Relaxed structures from a DFT study of vanadium (V, which isn't a vacancy) on Si's site in Si3N4 (P31c)

They can include metastable forms and reference structures, such as a clean host or a free molecule. Learned potentials proposed many of the starting structures, and made any amorphous part.

A periodic cell (N48Si35V, charge -3, net moment 2 μB), relaxed in DD-RSH-CAM with forces of up to 0.18 eV/Å left:
84
Lattice="3.8763 -6.7139 5.6197 -7.7525 0 5.6197 -3.8763 -6.7139 -5.6197" pbc="T T T"
Si -5.456 -6.967 -3.981
N -3.709 -6.87 -4
Si -3.512 -5.189 -3.944
N -2.634 -8.901 -2.577
N -2.596 -4.594 -2.61
N -6.41 -6.788 -2.507
N -1.683 -11.255 -1.391
N -5.019 -9.316 -1.282
N -1.03 -6.367 -1.261
N -5.579 -4.336 -1.299
N -1.156 -2.612 -1.266
Si -3.546 -8.371 -1.174
N -3.896 -6.649 -1.229
N -8.798 -6.375 -1.244
Si -5.527 -6.065 -1.202
Si -2.568 -5.549 -1.155
Si -6.14 -9.571 0.005
Si -7.941 -7.246 -0.004
Si -0.249 -7.242 0.043
Si -5.255 -3.254 -0.023
Si -2.307 -2.798 0.052
N -2.703 -8.667 0.205
N -6.313 -6.697 0.22
N -2.681 -4.516 0.217
V -1.337 -10.15 0.297
N -1.073 -6.949 1.549
N -5.046 -4.061 1.524
N -1.679 -2.22 1.547
N -5.57 -8.995 1.553
Si -5.488 -7.252 1.645
N -8.715 -7.06 1.552
Si -3.562 -4.976 1.64
N -1.316 -11.759 1.681
Si -10.214 -7.952 1.651
Si -2.575 -7.855 1.655
N -3.886 -6.651 1.671
N -3.837 -11.156 2.508
N -7.746 -4.469 2.517
N -0.015 -4.463 2.489
Si -2.154 -10.453 2.627
Si -4.09 -12.829 2.838
Si -5.161 -10.127 2.832
Si -7.968 -6.158 2.835
Si -0.244 -6.143 2.811
Si 1.578 -3.871 2.834
Si -6.178 -3.809 2.797
Si -9.092 -3.422 2.816
Si -1.344 -3.374 2.781
N -6.466 -11.306 3.022
N 1.364 -6.775 2.993
N -6.322 -6.657 3.038
N -2.627 -4.557 3.025
N -6.557 -2.131 3.022
N -2.815 -8.77 3.076
N -5.54 -4.374 4.315
N -5.059 -9.333 4.388
N -1.042 -6.38 4.356
Si 2.222 -6.189 4.386
Si -2.568 -5.556 4.445
Si -6.471 -12.288 4.457
Si -3.611 -8.379 4.487
N -3.897 -6.661 4.511
Si -5.515 -6.101 4.468
Si -7.425 -1.71 4.469
N -0.032 -8.938 5.331
N -3.838 -2.218 5.31
N -7.703 -8.856 5.381
Si -6.225 -9.576 5.648
Si -0.239 -7.261 5.629
Si -5.166 -3.279 5.599
N -6.623 -11.272 5.849
N 1.411 -6.83 5.751
N -2.673 -4.54 5.834
N -6.44 -2.149 5.805
N -2.638 -8.784 5.854
N -6.338 -6.654 5.857
N -5.51 -9.02 7.148
N -5.022 -4.081 7.131
Si -5.52 -7.282 7.244
N -1.041 -6.98 7.167
Si -2.563 -7.805 7.273
N -3.885 -6.686 7.287
Si -3.552 -4.985 7.273
N -3.875 -6.74 10.066

A periodic cell (N48Si35V, charge -5, net moment 2 μB), relaxed in DD-RSH-CAM with forces of up to 0.22 eV/Å left:
84
Lattice="3.8763 -6.7139 5.6197 -7.7525 0 5.6197 -3.8763 -6.7139 -5.6197" pbc="T T T"
N -3.938 -6.689 -3.986
N -2.873 -8.793 -2.672
N -6.433 -6.669 -2.582
N -2.613 -4.638 -2.586
N -1.186 -2.688 -1.254
N -5.105 -9.335 -1.244
Si -3.603 -8.406 -1.155
N -3.949 -6.681 -1.172
N -8.827 -6.406 -1.217
N -1.054 -6.392 -1.241
Si -5.586 -6.132 -1.191
Si -2.605 -5.596 -1.155
N -5.612 -4.393 -1.221
V -1.325 -10.356 -0.475
Si -6.242 -9.635 0.04
Si -8.027 -7.255 0.007
Si -0.224 -7.302 0.022
Si -5.274 -3.284 0.029
Si -2.35 -2.862 0.026
N -2.67 -8.735 0.176
N -6.364 -6.748 0.237
N -2.721 -4.57 0.235
Si 0.292 -11.706 1.62
N -1.07 -10.774 1.628
N -5.594 -9.035 1.563
Si -2.557 -7.856 1.586
Si -10.4 -7.818 1.601
N -8.821 -7.04 1.564
N -1.032 -7.011 1.557
N -5.068 -4.1 1.557
N -1.761 -2.321 1.575
Si -5.529 -7.296 1.653
N -3.905 -6.711 1.675
Si -3.59 -5.022 1.668
Si -1.714 -0.554 1.665
N -3.699 -11.124 2.45
N -7.776 -4.496 2.511
N -0.106 -4.473 2.474
Si -4.315 -12.721 2.811
N -5.938 -11.673 2.788
Si -2.178 -10.492 2.803
Si -5.075 -10.183 2.774
Si -8.025 -6.179 2.838
Si -0.234 -6.142 2.847
Si -6.217 -3.838 2.823
Si -9.13 -3.455 2.812
Si -1.401 -3.439 2.843
Si 1.481 -3.805 2.919
N -2.644 -8.808 3.034
N -6.355 -6.672 3.039
N -6.603 -2.171 3.013
N 1.402 -6.646 3.062
N -2.688 -4.605 3.065
N -8.001 -11.337 3.669
N -4.993 -9.372 4.33
N -5.591 -4.397 4.338
Si -6.617 -12.231 4.375
Si -3.562 -8.414 4.44
N -1.07 -6.401 4.38
N -3.908 -6.719 4.476
Si -5.533 -6.13 4.489
Si 2.3 -5.935 4.518
Si -2.607 -5.569 4.531
Si -7.477 -1.736 4.467
N -7.642 -8.864 5.219
N -0.061 -8.99 5.301
N -3.914 -2.231 5.362
Si -6.197 -9.594 5.617
Si -0.239 -7.294 5.639
Si -5.252 -3.29 5.656
N 1.391 -6.905 5.821
N -6.521 -2.131 5.821
N -6.465 -11.286 5.878
N -2.661 -8.823 5.851
N -6.343 -6.675 5.88
N -2.8 -4.559 5.883
N -5.178 -4.082 7.135
N -5.569 -9.011 7.173
N -1.049 -7.08 7.151
Si -2.607 -7.811 7.276
Si -5.532 -7.255 7.312
N -3.909 -6.7 7.315
Si -3.701 -4.939 7.621
N -3.898 -6.835 10.159

A periodic cell (N48Si35V, charge -2, net moment 1 μB), relaxed in DD-RSH-CAM with forces of up to 0.12 eV/Å left:
84
Lattice="3.8763 -6.7139 5.6197 -7.7525 0 5.6197 -3.8763 -6.7139 -5.6197" pbc="T T T"
N -3.883 -6.735 -3.988
N -2.731 -8.868 -2.642
N -6.347 -6.696 -2.575
N -2.56 -4.653 -2.615
N -5.038 -9.342 -1.284
N -8.792 -6.387 -1.256
N -1.022 -6.384 -1.259
N -1.16 -2.639 -1.271
Si -3.54 -8.424 -1.15
N -3.889 -6.697 -1.191
Si -5.514 -6.127 -1.155
Si -2.561 -5.594 -1.171
N -5.662 -4.401 -1.158
V -1.163 -10.231 -0.022
Si -6.172 -9.59 0.001
Si -7.979 -7.256 0.011
Si -0.212 -7.255 0.016
Si -5.246 -3.261 0.042
Si -2.319 -2.882 0.004
N -2.664 -8.773 0.212
N -6.33 -6.759 0.227
N -2.701 -4.566 0.211
N -5.583 -9.023 1.549
N -8.784 -7.021 1.542
N -1.046 -7.017 1.535
N -1.708 -2.312 1.536
Si -2.571 -7.858 1.601
Si -10.327 -7.839 1.629
Si -3.568 -5.014 1.649
N -5.028 -4.074 1.559
Si -1.643 -0.57 1.645
Si 0.263 -11.739 1.661
Si -5.506 -7.287 1.659
N -3.891 -6.697 1.668
N -1.105 -10.824 1.842
N -0.051 -4.505 2.425
N -3.876 -11.179 2.541
N -7.737 -4.476 2.505
Si 1.514 -3.837 2.705
Si -4.102 -12.856 2.831
Si -5.218 -10.148 2.825
Si -7.987 -6.155 2.829
Si -0.223 -6.192 2.81
Si -6.181 -3.822 2.81
Si -9.094 -3.451 2.804
Si -1.35 -3.445 2.804
Si -2.309 -10.515 2.903
N -6.496 -11.317 3.017
N -2.697 -8.824 3.04
N -6.333 -6.668 3.038
N -2.637 -4.593 3.03
N -6.56 -2.141 3.016
N 1.371 -6.808 3.05
N 2.153 -4.518 4.059
N -5.557 -4.382 4.325
N -4.999 -9.34 4.354
N -1.037 -6.397 4.355
Si -7.445 -1.704 4.443
Si -6.469 -12.295 4.459
Si -3.56 -8.391 4.455
N -3.884 -6.693 4.473
Si -5.514 -6.116 4.473
Si 2.256 -6.116 4.458
Si -2.564 -5.578 4.452
N -0.02 -8.954 5.336
N -7.618 -8.837 5.255
N -3.864 -2.218 5.299
Si -6.166 -9.568 5.621
Si -0.234 -7.264 5.63
Si -5.208 -3.251 5.583
N -6.611 -11.249 5.823
N -2.62 -8.781 5.848
N 1.404 -6.766 5.837
N -2.684 -4.559 5.832
N -6.483 -2.099 5.807
N -6.323 -6.654 5.879
N -5.513 -9.03 7.149
N -5.045 -4.072 7.081
N -1.036 -7.002 7.171
Si -2.575 -7.807 7.275
Si -5.525 -7.29 7.283
N -3.891 -6.69 7.28
Si -3.586 -4.988 7.264
N -3.867 -6.74 10.053

A periodic cell (N48Si35V, charge -2, net moment 3 μB), relaxed in DD-RSH-CAM:
84
Lattice="3.8763 -6.7139 5.6197 -7.7525 0 5.6197 -3.8763 -6.7139 -5.6197" pbc="T T T"
N -3.867 -6.734 -3.989
N -2.719 -8.879 -2.626
N -6.348 -6.692 -2.576
N -2.545 -4.634 -2.597
N -5.048 -9.334 -1.29
N -8.8 -6.386 -1.252
N -1.021 -6.371 -1.256
N -1.152 -2.638 -1.268
Si -3.563 -8.405 -1.16
N -3.897 -6.676 -1.205
Si -5.52 -6.114 -1.154
Si -2.556 -5.588 -1.159
N -5.674 -4.391 -1.153
V -1.275 -10.141 -0.037
Si -6.174 -9.588 0.001
Si -7.978 -7.253 0.012
Si -0.201 -7.239 0.016
Si -5.244 -3.253 0.042
Si -2.312 -2.88 0.009
N -2.741 -8.722 0.227
N -6.33 -6.754 0.229
N -2.699 -4.561 0.218
N -8.775 -7.022 1.549
N -1.061 -6.999 1.527
N -1.693 -2.309 1.536
N -5.592 -9.023 1.552
Si -10.314 -7.847 1.642
Si -2.581 -7.842 1.614
N -5.021 -4.059 1.561
Si -1.63 -0.562 1.646
Si 0.293 -11.731 1.703
Si -5.507 -7.285 1.661
N -3.899 -6.682 1.685
Si -3.568 -5.006 1.655
N -1.123 -10.906 1.833
N -0.032 -4.506 2.448
N -3.88 -11.179 2.535
N -7.725 -4.476 2.506
Si 1.544 -3.86 2.742
Si -4.105 -12.852 2.834
Si -5.221 -10.15 2.826
Si -7.981 -6.154 2.836
Si -0.239 -6.195 2.802
Si -6.171 -3.816 2.812
Si -9.073 -3.444 2.804
Si -1.342 -3.447 2.805
Si -2.306 -10.524 2.89
N -6.498 -11.322 3.015
N -2.683 -8.828 3.042
N 1.334 -6.887 3.015
N -6.328 -6.664 3.041
N -2.63 -4.596 3.033
N -6.556 -2.135 3.019
N 2.21 -4.618 4.04
N -5.544 -4.374 4.325
N -4.995 -9.363 4.359
N -1.033 -6.397 4.357
Si 2.219 -6.228 4.359
Si -6.486 -12.296 4.456
Si -3.561 -8.403 4.455
N -3.881 -6.699 4.475
Si -5.507 -6.107 4.47
Si -2.562 -5.581 4.456
Si -7.435 -1.714 4.452
N -7.592 -8.79 5.235
N -0.012 -8.948 5.342
N -3.862 -2.212 5.296
Si -6.193 -9.572 5.611
Si -0.226 -7.258 5.633
Si -5.2 -3.248 5.589
N -6.659 -11.262 5.821
N -2.617 -8.777 5.849
N 1.428 -6.768 5.819
N -2.685 -4.56 5.834
N -6.478 -2.1 5.815
N -6.318 -6.61 5.884
N -5.493 -9.048 7.13
N -5.035 -4.056 7.09
Si -5.524 -7.311 7.244
N -1.032 -6.998 7.171
Si -2.572 -7.804 7.274
N -3.896 -6.694 7.284
Si -3.591 -4.987 7.267
N -3.88 -6.756 10.063

A periodic cell (N48Si35V, charge -4, net moment 1 μB), relaxed in DD-RSH-CAM with forces of up to 0.12 eV/Å left:
84
Lattice="3.8763 -6.7139 5.6197 -7.7525 0 5.6197 -3.8763 -6.7139 -5.6197" pbc="T T T"
Si -5.447 -6.931 -3.979
N -3.699 -6.809 -4.009
N -2.643 -8.884 -2.592
N -2.593 -4.598 -2.598
N -6.421 -6.827 -2.492
N -1.678 -11.239 -1.373
N -5.012 -9.321 -1.277
N -8.801 -6.404 -1.253
N -1.028 -6.356 -1.263
N -5.589 -4.349 -1.288
N -1.155 -2.617 -1.264
Si -3.531 -8.377 -1.168
N -3.9 -6.659 -1.225
Si -5.53 -6.075 -1.207
Si -2.574 -5.557 -1.164
Si -6.135 -9.576 0.007
Si -7.937 -7.252 -0.006
Si -0.246 -7.251 0.024
Si -5.262 -3.262 -0.024
Si -2.304 -2.801 0.056
N -2.688 -8.667 0.205
N -6.31 -6.703 0.224
N -2.678 -4.524 0.213
V -1.266 -10.172 0.38
N -8.703 -7.063 1.549
N -1.06 -6.959 1.544
N -5.044 -4.061 1.531
N -1.669 -2.231 1.545
N -5.574 -8.998 1.558
Si -10.23 -7.912 1.646
Si -5.484 -7.254 1.648
Si -3.557 -4.979 1.635
N -1.398 -11.835 1.698
Si 0.297 -11.774 1.667
Si -2.566 -7.869 1.654
N -3.884 -6.65 1.672
N -3.852 -11.165 2.532
N -7.748 -4.462 2.519
N -0.007 -4.463 2.499
Si -2.151 -10.454 2.61
Si -4.087 -12.841 2.842
Si -5.164 -10.13 2.845
Si -7.973 -6.152 2.831
Si -0.236 -6.147 2.804
Si -6.18 -3.805 2.801
Si -9.107 -3.421 2.814
Si -1.337 -3.373 2.782
Si 1.586 -3.855 2.852
N -6.468 -11.316 3.015
N 1.375 -6.766 2.99
N -6.318 -6.642 3.036
N -2.623 -4.561 3.023
N -6.555 -2.127 3.022
N -2.84 -8.757 3.079
N -1.041 -6.386 4.349
N -5.543 -4.368 4.322
N -5.064 -9.332 4.397
Si 2.223 -6.176 4.391
Si -2.564 -5.559 4.442
Si -6.462 -12.298 4.451
Si -3.624 -8.38 4.489
N -3.899 -6.655 4.516
Si -5.516 -6.096 4.472
Si -7.431 -1.707 4.466
N -0.035 -8.95 5.334
N -7.69 -8.835 5.293
N -3.835 -2.225 5.317
Si -6.253 -9.587 5.649
Si -0.234 -7.27 5.62
Si -5.173 -3.269 5.608
N 1.416 -6.865 5.734
N -6.579 -11.292 5.824
N -2.671 -4.545 5.832
N -6.442 -2.133 5.805
N -2.64 -8.784 5.854
N -6.34 -6.641 5.86
N -5.513 -9.017 7.144
N -5.021 -4.076 7.137
Si -5.52 -7.283 7.238
N -1.037 -6.986 7.159
Si -2.561 -7.805 7.271
N -3.882 -6.687 7.281
Si -3.552 -4.986 7.271
N -3.876 -6.741 10.053

A periodic cell (N48Si35V, charge -4, net moment 3 μB), relaxed in DD-RSH-CAM with forces of up to 0.14 eV/Å left:
84
Lattice="3.8763 -6.7139 5.6197 -7.7525 0 5.6197 -3.8763 -6.7139 -5.6197" pbc="T T T"
Si -5.449 -6.939 -3.971
N -3.693 -6.864 -4.013
N -2.637 -8.897 -2.586
N -2.602 -4.594 -2.612
N -6.426 -6.822 -2.492
N -1.641 -11.26 -1.416
N -5.012 -9.321 -1.279
N -1.033 -6.346 -1.263
N -5.593 -4.344 -1.271
N -1.157 -2.616 -1.266
Si -3.538 -8.369 -1.174
N -3.902 -6.646 -1.242
N -8.803 -6.384 -1.242
Si -5.533 -6.069 -1.207
Si -2.575 -5.547 -1.162
Si -6.131 -9.574 0.009
Si -0.25 -7.265 0.015
Si -7.936 -7.25 -0.008
Si -5.265 -3.252 -0.015
Si -2.308 -2.799 0.055
N -2.71 -8.64 0.202
N -6.31 -6.703 0.222
N -2.685 -4.518 0.216
V -1.326 -10.184 0.361
N -1.061 -6.961 1.54
N -5.044 -4.053 1.533
N -1.673 -2.234 1.546
N -5.574 -8.995 1.559
Si -10.21 -7.948 1.647
Si -5.481 -7.251 1.648
N -8.703 -7.067 1.55
Si -3.562 -4.976 1.641
Si 0.343 -11.877 1.671
N -1.341 -11.832 1.713
Si -2.565 -7.866 1.659
N -3.885 -6.644 1.675
N -3.834 -11.159 2.528
N -7.751 -4.464 2.51
N -0.005 -4.468 2.496
Si -2.12 -10.434 2.638
Si -4.088 -12.827 2.846
Si -5.147 -10.125 2.843
Si -7.972 -6.155 2.835
Si -0.238 -6.152 2.803
Si 1.593 -3.865 2.842
Si -6.183 -3.806 2.796
Si -9.107 -3.419 2.808
Si -1.334 -3.378 2.782
N -6.457 -11.313 3.021
N 1.365 -6.785 2.995
N -6.319 -6.641 3.035
N -2.622 -4.559 3.025
N -6.558 -2.128 3.022
N -2.863 -8.746 3.085
N -5.544 -4.367 4.315
N -5.059 -9.341 4.401
N -1.042 -6.384 4.352
Si 2.224 -6.183 4.384
Si -2.565 -5.559 4.444
Si -6.472 -12.288 4.462
Si -3.631 -8.373 4.499
N -3.905 -6.649 4.527
Si -5.521 -6.094 4.474
Si -7.428 -1.71 4.469
N -7.686 -8.828 5.238
N -0.037 -8.942 5.338
N -3.832 -2.221 5.308
Si -6.265 -9.57 5.632
Si -0.236 -7.262 5.627
Si -5.162 -3.275 5.597
N 1.414 -6.846 5.745
N -2.666 -4.544 5.834
N -6.436 -2.15 5.8
N -6.604 -11.279 5.85
N -2.644 -8.776 5.862
N -6.344 -6.635 5.863
N -5.532 -9.018 7.142
N -5.014 -4.074 7.125
Si -5.53 -7.283 7.238
N -1.041 -6.976 7.166
Si -2.564 -7.798 7.277
N -3.889 -6.685 7.29
Si -3.549 -4.982 7.277
N -3.874 -6.745 10.064
